RuGe (space group R-3m, no. 166) | WC | calculated band gap 0.00 eV; vs measured: RuGe (B20 cubic, P213): band gap = 0.15 eV (ceramic, electrical resistivity)
LaNiCuZn (space group R3m, no. 160), fixed YNiCuZn cell | r2SCAN meta-GGA | mean distance to the nearest neighbour 2.512 Å | mean distance from the La site to its 14 nearest neighbours 3.082 Å
cesium lithium lead fluoride (CsLiPbF6) (space group #149) | DFT (PBEsol) (remark: doubtful: two programs disagree under PBEsol) | hole mass (harmonic mean over directions) 3.078 m_e
double perovskite Ba$_{2}$HoSbO$_{6}$ | DFT (PBEsol) (remark: not the ground state) | lowest optical phonon at the zone centre (negative if imaginary) -70.18 cm⁻¹
Ti$_{4}$Fe (space group I4/m, no. 87), pressurized to 6 GPa | PET-OMat-S (machine-learned potential) | volume 14.8 Å³/atom
stannite-type Cu$_{2}$HgSnS$_{4}$, ε_[110] = +2%, uniaxial | PET-OMat-S (machine-learned potential) (remark: without LO-TO splitting) | top optical phonon 318 cm-1
Mg$_{5}$S$_{4}$Se (space group C2/m, no. 12) | DFT (PBEsol) (remark: doubtful) | mean electron mass 0.33 m_e
Sc2N (space group R-3m) | r²SCAN+SOC | density of states within about 0.2 eV of the Fermi level 0.668 states/eV per atom | mean Fermi velocity 2.992 10⁵ m/s